Q: What does HSE give for the (010) surface of Cs2PdBi2 (Cmcm) (ending in Cs over Cs and 2 Bi, from the bulk band edges)?
A: The ionization potential is 2.66 eV.

Task: estimate the DD-RSH-CAM result for N on the O site ($\mathrm{N_{O}}$) in petedunnite (CaZnSi$_2$O$_6$) (site 8f at 0.15 0.02 0.01).
Answer: charge-state transition level (+1/0) referenced to the VBM 1.99 eV, charge-state transition level (+1/0) under the CBM 6.34 eV, charge-state transition level (0/-1) referenced to the VBM 3.42 eV and charge-state transition level (0/-1) under the CBM 4.91 eV

Q: What does r²SCAN give for a neutral Sn monovacancy ($\mathrm{V_{Sn}}$) in Ruddlesden-Popper distrontium stannate (I4/mmm, no. 139) (Sn-rich)?
A: The formation energy before relaxation is 12.21 eV and the change in net magnetic moment is 2 μ_B.

Task: estimate the HSE result for B on Si's site next to Ga on Si's site in zinc-blende SiGe (F-43m) (an ordered alloy) (remark: B_Si–Ga_Si(-2) can rearrange into a lower defect; shallow levels aren't counted).
Answer: only thermodynamically stable charge state -2 e

Task: estimate the r²SCAN result for monoclinic Cu$_2$HfTe$_3$ (2 0 $\bar{1}$) (C2/m, no. 12) (top layer Te, then Te and Hf).
Answer: γ$_{surf}$ 0.18 J/m^2

In experiments on BaSbF5 (Pbcm), the volume is 17.44 Å³/atom (diffraction).
Q: What does r²SCAN give for orthorhombic BaSbF$_5$ (Pbcm, no. 57)?
A: The cell volume per atom is 17.6 Å^3/atom.

Q: What does r2SCAN+U give for a substitutionally disordered alloy of Y$_{0.25}$La$_{0.75}$CoO$_3$ (Pnma, no. 62)?
A: The formation energy from the elements is -2.54 eV/atom.

Q: What does HSE give for N on Te's site in Ge2TeSe (Pm)?
A: The charge-state transition level (0/-1) referenced to the VBM is 0.00 eV and the charge-state transition level (0/-1) under the CBM is 0.20 eV.

Q: What does HSE give for F on O's site next to Mg on In's site in bixbyite In2O3 (Ia-3) (remark: the host may rearrange around Mg_In(+1))?
A: The pairing energy (Fermi level at the host's own trapped hole's level, isolated defects minus complex) is 0.04 eV.

Q: What does HSE give for Hf on Al's site next to interstitial H in wurtzite AlN (P63mc)?
A: The charge-state transition level (+2/0) referenced to the VBM is 2.38 eV, the charge-state transition level (+2/0) under the CBM is 3.22 eV, the charge-state transition level (0/-1) referenced to the VBM is 5.45 eV and the charge-state transition level (0/-1) under the CBM is 0.15 eV.

Task: estimate the r²SCAN result for tetragonal Al$_2$AsP (1 0 2) (I$\bar{4}$2d, no. 122) (top layer Al$_2$AsP, then Al$_2$AsP).
Answer: E$_{CBM}$ − E$_{SS}$ (lowest unoccupied surface state) 0.43 eV and tensile surface stress τ averaged over in-plane directions 0.6 N/m

Q: What does r²SCAN give for hexagonal LaPdIn (10$\bar{1}$0) (P$\bar{6}$2m, no. 189) (top layer La, then Pd)?
A: The shift of the outer La atoms toward the vacuum, relative to the slab midplane is -0.23 Å.

Task: estimate the r²SCAN result for a neutral Ca monovacancy ($\mathrm{V_{Ca}}$) in tetragonal CaAl$_4$ (I4/mmm, no. 139) (Ca-rich).
Answer: formation energy before relaxation 2.33 eV

Task: estimate the HSE result for a substitutionally disordered alloy of W$_{0.875}$Cr$_{0.125}$Te$_2$ (P6$_3$/mmc, no. 194).
Answer: computed electronic band gap 0.59 eV

Task: estimate the r2SCAN+U result for the (100) surface of AlCrSbO6 (P42nm) (ending in 3 O over AlCrSb).
Answer: shift of the outer O atoms toward the vacuum, relative to the slab midplane 0.10 Å

Task: estimate the r²SCAN result for a substitutionally disordered alloy of Nb$_3$Te$_{0.75}$Rh$_{0.25}$ (Pm$\bar{3}$n, no. 223).
Answer: cell volume per atom 18.0 Å^3/atom